Calculated properties

According to DFT-PBEsol, MnPd3Zn12 (P4/mmm) has a compression modulus of 128 GPa. According to GW (G0W0 from r2SCAN), Cs2CuTaSe4 (Fddd) (start: r²SCAN) has a theoretical Eg of 3.20 eV. According to spin-polarised G0W0 from r2SCAN (with r2SCAN+U's spin-orbit coupling added), MgV2O5 (Cmcm) (start: r²SCAN) has a QP gap Eg (G0W0/r2SCAN, with spin-orbit interaction) of 3.51 eV, an exchange splitting of the conduction band edge from G0W0 on top of r2SCAN including spin-orbit coupling of 0.00 eV and an energy of the lowest unoccupied d level above the conduction band minimum (G0W0 on r2SCAN, with SOC) of 0.00 eV. According to DFT (r2SCAN), Na5SiP3 (P21/c) has a theoretical Eg of 1.66 eV. According to DFT-PBEsol, the (310) surface of SrIr4B4 (P42/n) has a work function Φ of 4.48 eV. Measurements on Co2FeGa (Fm-3m) find a band gap of 0 eV (metallic, no gap). According to RPBE, full-Heusler Co2FeGa (compare: elements) has a DFT-RPBE band gap energy Eg of 0.00 eV. At the DFT (r2SCAN) level, Mg2FeIr5B2 (P4/mbm) shows a heat of formation of -0.50 eV/atom. According to DFT (r2SCAN), CaAu (150) (Cmcm) has a work function Φ of 2.95 eV. According to hybrid DFT (HSE06), Hg4SiS6 (Cc) has a theoretical Eg of 1.28 eV. At the DFT-PBEsol level, ordered TiIn0.8Al0.2 (111) (P4/mmm) shows a work function Φ of 4.08 eV. At the r2SCAN+U level, BaV3O8 (P21/m) shows a theoretical Eg of 1.73 eV. At the DFT (r2SCAN) level, YZr2N3 (10-12) (P-3m1) shows a work function Φ of 1.81 eV.